First-principles data

DFT (PBEsol) gives Pb2ScNbO6 (space group P4/mmm) (remark: doubtful) an electron effective mass of 0.43 electron masses. GFN1-xTB (tight binding) gives zinc-blende InP (space group F-43m) (-4.5% biaxial strain in the (001) plane) a volume of 25.7 Å³ per atom. When unstrained InP (F-43m) is measured, the volume is 25.03 Å³/atom (diffraction). r²SCAN+D3(BJ)-ATM gives As₅In₆P (space group #156) (ε_biax = +1.2% in the (0001) plane) a volume of 28.2 Å³ per atom. DFT (PBE) gives Ruddlesden–Popper Li₂Nb₂O₇Sr (space group #139) a volume of 12.1 Å³ per atom. In the lab, it shows a volume of 11.76 Å³/atom (diffraction). LDA+SOC gives rocksalt BrNa (space group #225) (pressure: 4.5 GPa) an electron effective mass of 0.28 electron masses. DFT (PBEsol) gives InN₂Sc (space group #123) (in the unit cell of ScGaN₂) a calculated smallest direct gap of 0.958 eV. DFT (PBE) predicts that B₂CoFe (space group #31) has a magnetic moment of 0.28 μB per atom. PET-OMAD-S (machine-learned potential) gives Al₅Cu₆ (space group #15) (ε_biax = +1% in the (001) plane) a volume of 14.3 Å³ per atom. PET-MAD-S 1.6+D3(BJ) (machine-learned potential) gives NaBaZrBiO6 (space group F-43m) (-1.2% biaxial strain in the (001) plane) an energy relative to the unstrained cell of 4.902 meV/atom and a mean in-plane stress, positive in tension of -4.601 GPa. hybrid DFT (HSE06) predicts that fluorite HfO₂ has a calculated band gap of 5.43 eV. When HfO2 (amorphous) is measured, the band gap is 5.7 eV (electron energy loss spectroscopy). hybrid DFT (HSE06) gives Al₂InSb₃ (space group #156) a calculated smallest direct gap of 1.472 eV. GLLB-SC predicts that AlAsGaP (space group #156) (biaxially strained by +1% in the (0001) plane, cell otherwise fixed) has a calculated band gap of 1.93 eV. DFT (PBE) gives CoGe₂HfSi₂ (space group #160) a density of states within about 0.2 eV of the Fermi level of 0.287 states/eV per atom. PBE+D3(BJ) gives O₂PbSn (space group #99) (ε_biax = -4.5% in the (001) plane) a lattice constant a of 3.742 Å, a lattice constant c of 5.103 Å, a density of 8.316 g/cm³, a mean distance to the nearest neighbour of 2.212 Å, a shortest distance from Sn to its first shell of neighbours of 2.173 Å and a longest distance from Sn to its first shell of neighbours of 2.173 Å. HSE06@PBE gives NiAs-type BaO (space group P63/mmc) (-2.4% uniaxial strain along [1-100], other dimensions held) a calculated smallest direct gap of 3.936 eV. In the lab, unstrained BaO (NaCl type, Fm-3m) shows a smallest direct gap of 3.98 eV (single crystal, 2 K, direct gap at X point). PBE+D3(BJ) gives BrGdO (space group #129) (ε_biax = -2% in the (001) plane) a lowest optical phonon at the zone centre (negative if imaginary) of 83.47 cm⁻¹. PW91 gives Ni4AgCuSn2 (space group R-3m) a density of states within about 0.2 eV of the Fermi level of 0.574 states/eV per atom. DFT (PBE) gives InAlGa2As4 (space group Cm) a density of 4.804 g/cm³, a mean distance to the nearest neighbour of 2.507 Å, a lattice constant a of 15.36 Å, a lattice constant b of 4.126 Å, a lattice constant c of 7.157 Å and a β of the conventional cell of 117.7 °. PET-OMat-S (machine-learned potential) predicts that WO2Cl (space group P4/mmm) (+1.6% biaxial strain in the (001) plane, other dimensions held) has an energy relative to the unstrained cell of 13.50 meV/atom and a mean in-plane stress, positive in tension of 6.918 GPa. DFT (PBEsol) gives InGaAl2N4 (space group P3m1) a lattice constant a of 3.223 Å, a lattice constant c of 10.57 Å, a density of 5.144 g/cm³ and a mean distance to the nearest neighbour of 1.929 Å. DFT (PBE) predicts that AlGa₅P₆ (space group #8) has a formation energy of -0.45 eV per atom. DFT (PBE) predicts that HgMg₃S₃Se (space group #156) (remark: doubtful) has a mean electronic relative permittivity of 5.739 and a long-wavelength refractive index (mean over directions) of 2.396. DFT (PBE) predicts that F₈PdPt (space group #5) (under uniaxial strain of +1% in the [100] direction, other dimensions fixed) (remark: doubtful) has a hole mass (harmonic mean over directions) of 3.281 m_e. vdW-DF-cx gives GeVCSn (space group R3m) a density of states within about 0.2 eV of the Fermi level of 0.592 states/eV per atom and a mean Fermi velocity of 5.051 10⁵ m/s. rVV10 gives WPtS2Se2 (space group P2/m) a calculated band gap of 0.00 eV. DFT (PBE) predicts that rocksalt CZr (uniaxial strain ∥ [001]: +1.5%) has a density of 6.498 g/cm³, a mean distance to the nearest neighbour of 2.349 Å, a shortest distance from C to its first shell of neighbours of 2.349 Å, a longest distance from C to its first shell of neighbours of 2.391 Å and a mean transverse strain of -0.266 %. Experimentally, unstrained CZr (Fm-3m) has a density of 6.51 g/cm³. PBE+U gives Mg₂O₈Ta₂V (space group #15) a formation energy of -3.13 eV per atom. PBE+D3(BJ) gives ReS₄Se₄W₃ (space group #156) a volume of 18.4 Å³ per atom. GW (G0W0 from LDA) predicts that cubic AlP (ε_biax = -0.8% in the (110) plane) has a calculated smallest direct gap of 3.857 eV. Experimentally, unstrained AlP (F-43m) has a smallest direct gap of 3.6 eV (298 K, at zone centre). DFT (r2SCAN) gives AgBiIn (space group #44) (uniaxial strain ∥ [010]: +1%) a lattice constant a of 3.192 Å, a lattice constant b of 4.410 Å, a lattice constant c of 10.72 Å, a density of 9.497 g/cm³, a mean distance to the nearest neighbour of 3.123 Å and a shortest distance from Bi to its first shell of neighbours of 3.192 Å. optB88-vdW gives PbTi₃ (space group #194) a volume of 18.5 Å³ per atom. DFT (PBEsol) predicts that CLi (space group #71) (ε_biax = -0.75% in the (100) plane) has a hole mass (harmonic mean over directions) of 1.782 m_e, an energy relative to the unstrained cell of 0.559 meV/atom and a mean in-plane stress, positive in tension of -1.064 GPa.